DFT results

Q: What does GGA-PBE give for CuZnSSe in P3m1 (-1% biaxial strain in the (10-10) plane)?
A: The volume is 20.4 Å³ per atom.

Q: What does MACE-MPA-0 (machine-learned potential) give for the potassium yttrium manganese oxide KYMn<sub>2</sub>O<sub>6</sub> in P-6m2?
A: The volume is 11.9 Å³ per atom.

Task: estimate the LDA result for MgSnSeTe in P-6m2 (under 1.5 GPa).
Answer: volume 33.2 Å³ per atom

Task: estimate the LDA result for BN in P-6m2 (WC-type starting geometry).
Answer: volume 5.7 Å³ per atom
In experiments on BN (F-43m), the volume is 5.91 Å³/atom (diffraction).

Task: estimate the GGA-PBEsol result for GeSi5N8 in R-3m (-0.75% biaxial strain in the (0001) plane).
Answer: volume 8.5 Å³ per atom

Q: What does Tersoff (force field) give for alpha-quartz SiO2 in P3221?
A: The volume is 13.7 Å³ per atom.
As measured, it has a volume of 12.62 Å³/atom (diffraction).

Q: What does rigid-ion Morse (force field) give for the strontium tin oxide SrSnO<sub>3</sub> in Imma (-1.5% (001) biaxial strain)?
A: The volume is 13.1 Å³ per atom.
When unstrained SrSnO3 (Pnma) is measured, the volume is 13.07 Å³/atom (diffraction).

Task: estimate the GGA-PBE result for NiAgAl<sub>2</sub> intermetallic in R3m.
Answer: volume 15.1 Å³ per atom